Simulation summary

formula & symmetry & system & theory & remark & result & measured \\
\hline
Ag$_{3}$Ga$_{2}$AlSe$_{6}$ & I$\bar{4}$ & - & DFT-PBEsol & - & calculated largest gap near E$_{F}$ 0.500 eV; calculated energy gap between occupied and unoccupied states 0.500 eV & - \\
BaZrO3 & Imma & Ta substituting for Zr, 1 in 8 & DFT-HSE06 & - & calculated largest gap near E$_{F}$ 4.492 eV; calculated energy gap between occupied and unoccupied states 0.000 eV & undoped BaZrO3 (cubic perovskite, Pm-3m): band gap = 5.3 eV \\
InAlS$_{3}$ & - & point defect $\mathrm{Cl_{S}}$ (site 1 of 3) in a sheet, 1 of 24 replaced & DFT-PBEsol & - & calculated largest gap near E$_{F}$ 1.984 eV; calculated energy gap between occupied and unoccupied states 0.000 eV & - \\
α-PbO2-type GeO$_{2}$ & - & point defect $\mathrm{Mg_{Ge}}$, 1 of 8 replaced & DFT-HSE06 & - & calculated largest gap near E$_{F}$ 2.139 eV; calculated energy gap between occupied and unoccupied states 1.556 eV; total spin magnetic moment of the cell 2 μB; largest local magnetic moment (spin contribution) 0.678 μB & undoped GeO2 (rutile, P42/mnm): band gap = 4.68 eV \\
Rb$_{2}$AgCl$_{7}$ & C2/m & neutral point defect $\mathrm{V_{Cl}}$ (next to 2 Cl), calculated in a cell of 40 atoms & DFT-HSE06 & doubtful: the result may have an error that comes from the set-up or the analysis & calculated largest gap near E$_{F}$ 0.902 eV & - \\
kusachiite (Bi$_{2}$CuO$_{4}$) & - & point defect $\mathrm{Pb_{Bi}}$, 1 of 8 replaced & r²SCANh & not the ground state; doubtful & calculated largest gap near E$_{F}$ 0.786 eV & Bi2CuO4 (P4/ncc): band gap = 1.8 eV (p-type) \\
Cd$_{3}$HgS$_{3}$Se & Cm & - & BLYP+D3 & - & calculated largest gap near E$_{F}$ 0.630 eV; calculated energy gap between occupied and unoccupied states 0.630 eV & - \\
Ga$_{4}$VO$_{8}$ & C2/m & - & GW (G0W0 from r²SCAN) & doubtful & calculated largest gap near E$_{F}$ 2.384 eV & - \\
PbPdF$_{4}$ & I4/mcm & - & DFT-HSE06 & - & calculated largest gap near E$_{F}$ 3.184 eV; calculated energy gap between occupied and unoccupied states 3.184 eV & - \\
orthorhombic SiSe$_{2}$ & Ibam & point defect $\mathrm{Be_{Si}}$, 1 of 12 replaced & r²SCANh & - & calculated largest gap near E$_{F}$ 2.308 eV & undoped SiSe2 (phase not stated): band gap = 2.4 eV \\
ilmenite-type ZnSnO3 & R-3 & - & GW (G0W0 from r²SCAN) & - & calculated largest gap near E$_{F}$ 3.484 eV; calculated energy gap between occupied and unoccupied states 3.484 eV & optical gap = 3.7 eV (at an unstated temperature, by optical absorption) \\
AgInSiSe$_{4}$ & I$\bar{4}$ & point defect $\mathrm{Hf_{In}}$, 1 of 5 replaced & DD-PBE0 & - & calculated largest gap near E$_{F}$ 1.673 eV; calculated energy gap between occupied and unoccupied states 0.572 eV; total spin magnetic moment of the cell 1 μB; largest local magnetic moment (spin contribution) 0.428 μB & - \\
hexagonal Ga$_{2}$S$_{3}$ & P6$_{1}$ & point defect $\mathrm{Se_{Ga}}$ (site 1 of 2), 1 of 12 replaced & PBEsol0 & - & calculated largest gap near E$_{F}$ 1.388 eV; calculated energy gap between occupied and unoccupied states 1.324 eV; total spin magnetic moment of the cell 1 μB; largest local magnetic moment (spin contribution) 0.253 μB & undoped Ga2S3 (Cc): band gap = 3.2 eV \\
wurtzite MgSe & P6$_{3}$mc & point defect $\mathrm{Sb_{Se}}$, 1 of 24 replaced & DFT-HSE06 & - & calculated largest gap near E$_{F}$ 1.524 eV; calculated energy gap between occupied and unoccupied states 1.178 eV; total spin magnetic moment of the cell 1 μB; largest local magnetic moment (spin contribution) 0.444 μB & undoped MgSe (zinc blende, F-43m): band gap = 4.05 eV (300 K) \\
H$_{2}$P$_{2}$ZrO$_{6}$ & - & point defect $\mathrm{F_{O}}$ in a sheet, 1 of 18 replaced & HISS & - & calculated largest gap near E$_{F}$ 5.614 eV; calculated energy gap between occupied and unoccupied states 1.467 eV; total spin magnetic moment of the cell 1 μB; largest local magnetic moment (spin contribution) 0.491 μB & - \\
In$_{7}$AlAs$_{8}$ & I$\bar{4}$m2 & neutral point defect $\mathrm{V_{In}}$ (site 1 of 3), calculated in a cell of 32 atoms & DFT-r2SCAN & - & calculated largest gap near E$_{F}$ 0.354 eV; calculated energy gap between occupied and unoccupied states 0.000 eV & - \\